rSCAN run on CdGeO3 (R-3c), at 10 GPa finished: hole mass (harmonic mean over directions) = 1.913 m_e
MACE-MPA-0 (machine-learned potential) run on MnFe3PdNi3 (Imm2, orthorhombic) finished: formation energy = -0.03 eV/atom
HSE06 run on Ba4MgO5 (I4/m, tetragonal) finished: density = 5.799 g/cm³, mean distance to the nearest neighbour = 2.419 Å, lattice constant a = 8.320 Å, lattice constant c = 5.407 Å, mean distance from the Mg site to its 6 nearest neighbours = 2.398 Å
rev-vdW-DF2 run on NbO2 (P-6m2) finished: volume = 12.4 Å³/atom; vs lab value: NbO2 (I41/a): volume = 11.68 Å³/atom (diffraction)
r²SCAN run on C18H8N4Te2 (C2/m, monoclinic), biaxial ε∥ = +2%, (001) plane finished: calculated band gap = 0.00 eV
HSE06 run on Ca3Sb2P (P-62m, hexagonal) (remark: doubtful: it includes the strain energy of another functional's geometry) finished: formation energy = -1.04 eV/atom
HSE06 run on Sr2Zn2As3 (C2/m, monoclinic), biaxial ε∥ = -2.4%, (001) plane finished: calculated smallest direct gap = 0.645 eV
PBEsol run on Sc4CoNi3Ga8 (Cm, monoclinic) finished: formation energy = -0.67 eV/atom
HSE06 run on AlAg (Pmma) (remark: doubtful: it includes the strain energy of another functional's geometry) finished: formation energy = -0.02 eV/atom
r²SCAN run on Mg2CoSn (P63/mmc, hexagonal), +1% biaxial strain parallel to (0001), zero out-of-plane strain finished: density of states within about 0.2 eV of the Fermi level = 0.586 states/eV per atom, energy relative to the unstrained cell = 2.886 meV/atom, mean in-plane stress, positive in tension = 2.368 GPa
PBEsol run on Pd2Au2Sn (P3m1) finished: volume = 18.4 Å³/atom
HSE06 run on Pb3SnS2Se2 (Pmm2, orthorhombic), ε_[100] = +1%, uniaxial finished: volume = 27.7 Å³/atom